Q: What does vdW-DF-C09 give for a rhombohedral Pt3Ag2(10-11) slab in R-3m (9.6-Å-thick slab) (remark: doubtful: it includes the strain energy of another functional's geometry)?
A: The surface energy is 2.14 J/m2.

Task: estimate the PBEsol result for carbon at the nitrogen position (next to 1 Hf, 1 Ti and 4 Zr) in tetragonal Hf2ZrTiN4 in P4mm (site fraction 1/16).
Answer: density of states within about 0.4 eV of the Fermi level 0.345 states/eV per atom

Task: estimate the vdW-DF-cx result for trigonal Ge6SSeTe4 in P3m1.
Answer: energy of formation -0.19 eV/atom

Task: estimate the PBEsol result for the neutral carbon interstitial in tetragonal Ti3IrCo2 in P4/mmm (simulation box of 24 atoms).
Answer: density of states within about 0.4 eV of the Fermi level 0.939 states/eV per atom, spin polarisation near the Fermi level 5.63 % and largest spin moment on one atom 0.757 μB

Task: estimate the HSE06 result for a trigonal B3P2As(11-20) slab in P3m1 (9.8-Å-thick slab).
Answer: computed band gap 1.19 eV

Task: estimate the HSE06 result for a trigonal Ba3FeSb2O6(10-10) slab in P-3m1 (5.0-Å-thick slab) (remark: not the ground state).
Answer: net moment 0.50 μB/atom

Q: What does HSE06 give for zinc at the aluminum position in trigonal Ti6Al2N in P-3m1 (site fraction 1/6)?
A: The substitution energy is 0.77 eV.

Q: What does HSE06 give for boron at the carbon position (site 1 of 3) in monoclinic Zr6C5 in C2/m (site fraction 1/15)?
A: The density of states within about 0.4 eV of the Fermi level is 0.201 states/eV per atom.

Task: estimate the mBEEF result for a hexagonal Al3PAs2(10-10) slab in P6_3mc (10.3-Å-thick slab) (remark: doubtful: it includes the strain energy of another functional's geometry).
Answer: surface energy 0.78 J/m2

Task: estimate the HSE06 result for lithium at the silicon position in tetragonal Nb3Si2 in P4/mbm (dopant: Li, 12.5%).
Answer: density of states within about 0.4 eV of the Fermi level 0.356 states/eV per atom

Task: estimate the PBEsol result for bismuth at the antimony position in tetragonal SrCu2AsSb in P4/nmm (site fraction 1/8).
Answer: density of states within about 0.4 eV of the Fermi level 0.339 states/eV per atom

Q: What does vdW-DF-cx give for cubic CaZnSn in F-43m?
A: The density of states within about 0.2 eV of the Fermi level is 0.140 states/eV per atom.

Task: estimate the HSE06 result for sodium at the lanthanum position in fergusonite lanthanum niobate in C2/c (site fraction 1/4).
Answer: computed widest gap near the Fermi level 4.157 eV, computed gap between filled and empty levels 0.000 eV, net spin moment of the cell 2 μB and largest spin moment on one atom 0.434 μB
When undoped LaNbO4 (monoclinic fergusonite, C2/c) is measured, the band gap is 4.35 eV (powder, UV-vis diffuse reflectance).

Q: What does HISS give for the (001) surface of orthorhombic LaYO3 in Pnma (11.7 Å film) (remark: doubtful: it includes the strain energy of another functional's geometry)?
A: The surface energy is 1.25 J/m2.

Task: estimate the HSE06 result for a hexagonal Ta2Co3Sn(10-10) slab in P6_3/mmc (8.6-Å-thick slab).
Answer: work function 4.60 eV

Task: estimate the LDA result for AlB2-type HfB2 in P6/mmm.
Answer: density of states within about 0.2 eV of the Fermi level 0.104 states/eV per atom